DFT results

HSE06 hybrid DFT run on tetragonal AuB [No. 139], same cell size and shape as PtB (remark: without LO-TO splitting) finished: highest-frequency Γ mode without LO–TO splitting = 993 cm-1
DFT (PBEsol) run on tetragonal Ti3B2 [No. 127], same cell size and shape as V3B2 finished: computed bandgap energy = 0.00 eV
DFT (PBEsol) run on monoclinic Mg3Zn3SnO8 [No. 12] finished: CBM effective mass = 0.25 m₀
r2SCAN meta-GGA run on cubic PtCoZnGa [No. 216] (remark: not the ground state) finished: formation energy per atom = -0.38 eV per atom
HSE06 hybrid DFT run on orthorhombic NiCN2 [No. 63] finished: magnetization M = 0.00 μ_B/atom
r2SCAN meta-GGA run on tetragonal CaZnGe [No. 129] finished: formation energy per atom = -0.57 eV per atom
MACE-MPA-0 (machine-learned potential) run on Ta3MoGa2C2 [P3m1] finished: stiffness matrix element C44 = 118.7 GPa, VRH Poisson's ratio = 0.264, aggregate compressional wave velocity VP = 5.146 km/s, transverse elastic wave velocity in the polycrystal = 2.916 km/s, elastic-constant Debye temperature TD = 399.1 K
HSE06 hybrid DFT run on monoclinic Mn4SSe3 [No. 8], same cell size and shape as Zn4SSe3 finished: magnetization M = 2.50 μ_B/atom
revTPSS run on cubic TiRuRhSn [No. 216] finished: average volume per atom = 15.3 Å3/atom
HSE06 hybrid DFT run on orthorhombic Ta3Mo5 [No. 69] finished: computed bandgap energy = 0.00 eV
PET-OMat-S (machine-learned potential) run on hexagonal RuGa2Al6 [No. 189] (remark: without LO-TO splitting) finished: highest-frequency Γ mode without LO–TO splitting = 315 cm-1
HSE06+BSE run on rhombohedral Bi2O3 [No. 160] finished: lowest direct exciton binding energy = 0.423 eV, spectral position of the lowest-energy bright exciton = 3.327 eV, index of refraction at 589 nm (excitons included) = 2.601 [experiment: Bi2O3 (P21/c): refractive index 2.45 (at 589 nm)]
DFT (PBEsol) run on trigonal Ta5NbC3 [No. 156] finished: bulk resistivity at room temperature = 16.9 μΩ-cm
r²SCAN+D3(BJ) run on HfSeS [P2/m] finished: average volume per atom = 23.9 Å3/atom
r2SCAN meta-GGA run on V2Co3 [Immm], at 12 GPa finished: lattice parameter along the a axis = 2.541 Å, length of lattice vector b = 3.289 Å, cell length c = 12.77 Å, ρ = 8.673 g/cm^3, ⟨dNN⟩ = 2.410 Å, ⟨d⟩ from the Co site to its 12 NNs = 2.472 Å
r2SCAN meta-GGA run on Heusler ZrAu2In finished: near-Fermi-level density of states (DOS, window half-width ≈ 0.2 eV) = 0.331 states/eV per atom, intraband plasma frequency ωp (isotropic average) = 5.299 eV, direction-averaged ρλ = 14.63 10⁻¹⁶ Ω m²
PET-OMat-S (machine-learned potential) run on V2Mo [Fmmm] finished: incompressibility = 199 GPa
DFT (PBEsol) run on rhombohedral HgBe4STe4 [No. 160] (remark: without LO-TO splitting) finished: highest-frequency Γ mode without LO–TO splitting = 592 cm-1
HSE12s run on tetragonal AgCu2InS4 [No. 121] finished: computed bandgap energy = 0.00 eV
DFT (PBEsol) run on monoclinic Sn2GeSiO8 [No. 12] finished: hole effective mass mh* harmonically averaged over directions = 1.364 m₀, shear modulus (VRH average) = 116.3 GPa, VRH Young's modulus = 297.7 GPa, VRH Poisson's ratio = 0.279, aggregate compressional wave velocity VP = 7.805 km/s
rev-vdW-DF2 run on trigonal WMoS3Se [No. 156], +3.6% [0001] uniaxial strain (remark: without LO-TO splitting) finished: highest-frequency Γ mode without LO–TO splitting = 453 cm-1
DFT-LDA run on orthorhombic Ga5AsSb4 [No. 44] (remark: doubtful: it includes the strain energy of another functional's geometry) finished: formation energy per atom = -0.14 eV per atom
r2SCAN meta-GGA run on Ti4MoWAl6 [C2/m], -0.8% uniaxial strain along [010] finished: maximum distance from W to its first-shell neighbors = 2.903 Å, mean ε_trans = 0.295 %
r2SCAN meta-GGA run on orthorhombic Ta2Co3Ru3 [No. 69] finished: near-Fermi-level density of states (DOS, window half-width ≈ 0.4 eV) = 0.972 states/eV per atom, highest phonon frequency at q = 0 for the cell used in the calculation = 272.6 cm-1, ΔH_mix relative to TaCo3 (Pm-3m) and TaRu3 (Pm-3m) = 26.60 meV atom⁻¹
r²SCAN+SOC run on trigonal La3LuO6 [No. 156], at a pressure of 20 GPa finished: average volume per atom = 13.7 Å3/atom
DFT (PBEsol) run on orthorhombic Sr2CdO3 [No. 44], +2.4% biaxial strain in (001), no Poisson relaxation (remark: doubtful) finished: E_strained − E_unstrained = 11.76 meV atom⁻¹
DFT (PBEsol) run on hexagonal YZrNi4Al2 [No. 187] (remark: without LO-TO splitting) finished: highest-frequency Γ mode without LO–TO splitting = 351 cm-1
r²SCAN+rVV10 run on tetragonal CoNiAg4 [No. 123] finished: magnetization M = 0.36 μ_B/atom
DFT (PBEsol) run on NiAs-type AlAs [No. 194], biaxially strained by +2.4% in the (0001) plane finished: average volume per atom = 18.6 Å3/atom [experiment: unstrained AlAs (F-43m): volume 22.67 Å³/atom (diffraction)]
DFT-LDA run on tetragonal AlBN2 [No. 115], at a pressure of 2.5 GPa finished: computed direct band gap = 3.004 eV
HISS+SOC run on monoclinic LuScAu2O6 [No. 10] finished: computed direct band gap = 2.746 eV
PET-OMat-S+D3(BJ) (machine-learned potential) run on triclinic InGaTe2I2 [No. 1] finished: average volume per atom = 36.3 Å3/atom